cubic GaN
functional: LAK
remark: without LO-TO splitting
maximum zone-center phonon frequency (no LO-TO splitting): 541 cm-1
experiment: highest zone-centre phonon = 552 cm⁻¹

Mg2Si in No. 225
functional: B3LYP
remark: without LO-TO splitting
maximum zone-center phonon frequency (no LO-TO splitting): 264 cm-1
experiment: highest zone-centre phonon = 266.9 cm⁻¹ (300 K, infrared-active TO mode)

RbClO3 in R3m
functional: LAK
remark: without LO-TO splitting
maximum zone-center phonon frequency (no LO-TO splitting): 938 cm-1

scheelite-type BaWO4 in I41/a
functional: RPBE
remark: without LO-TO splitting
maximum zone-center phonon frequency (no LO-TO splitting): 894 cm-1
experiment: highest zone-centre phonon = 924 cm⁻¹ (scheelite, tetragonal, powder, Raman)

monoclinic VLaO4
functional: r2SCAN
remark: without LO-TO splitting
maximum zone-center phonon frequency (no LO-TO splitting): 897 cm-1
experiment: highest zone-centre phonon = 881 cm⁻¹ (monazite, infrared)

tetragonal KHF2
functional: rVV10
remark: without LO-TO splitting
maximum zone-center phonon frequency (no LO-TO splitting): 1395 cm-1
experiment: highest zone-centre phonon = 1450 cm⁻¹ (infrared absorption between 90 and 293 K)

MnBiO3 in No. 15
functional: revPBE
remark: without LO-TO splitting
maximum zone-center phonon frequency (no LO-TO splitting): 498 cm-1
experiment: highest zone-centre phonon = 637 cm⁻¹ (at 300 K, by Raman spectroscopy, on a single crystal)

berndtite (SnS2) in No. 164
functional: LDA
remark: without LO-TO splitting
maximum zone-center phonon frequency (no LO-TO splitting): 336 cm-1
experiment: highest zone-centre phonon = 339 cm⁻¹ (single crystal, room-temperature far-infrared reflectivity)

tetragonal MoSrO4
functional: r2SCAN
remark: without LO-TO splitting
maximum zone-center phonon frequency (no LO-TO splitting): 902 cm-1
experiment: highest zone-centre phonon = 887 cm⁻¹ (powder, Raman)

perovskite CoKF3
functional: HSE06
remark: without LO-TO splitting
maximum zone-center phonon frequency (no LO-TO splitting): 411 cm-1
experiment: highest zone-centre phonon = 422.9 cm⁻¹ (infrared reflectivity fit)

Li2GeO3 in Cmc21
functional: PBE
remark: without LO-TO splitting
maximum zone-center phonon frequency (no LO-TO splitting): 765 cm-1

LiYF4 in I41/a
functional: vdW-DF-cx
remark: without LO-TO splitting
maximum zone-center phonon frequency (no LO-TO splitting): 469 cm-1
experiment: highest zone-centre phonon = 447 cm⁻¹ (Raman)

rock-salt EuS in Fm-3m
functional: vdW-DF2
remark: without LO-TO splitting
maximum zone-center phonon frequency (no LO-TO splitting): 176 cm-1
experiment: zone-centre TO phonon = 178.4 cm⁻¹ (cubic, IR measurement)

zincblende ZnTe
functional: r2SCAN+D3
remark: without LO-TO splitting
maximum zone-center phonon frequency (no LO-TO splitting): 182 cm-1
experiment: highest zone-centre phonon = 177 cm⁻¹ (zinc blende, single crystal, 300 K, off-resonance Raman)

hexagonal CuS
functional: r2SCAN+D3
remark: without LO-TO splitting
maximum zone-center phonon frequency (no LO-TO splitting): 461 cm-1
experiment: CuS (P63/mmc): highest zone-centre phonon = 475 cm⁻¹ (film, Raman spectroscopy)

calcite-type FeBO3 in R-3c
functional: RPBE
remark: without LO-TO splitting
maximum zone-center phonon frequency (no LO-TO splitting): 1144 cm-1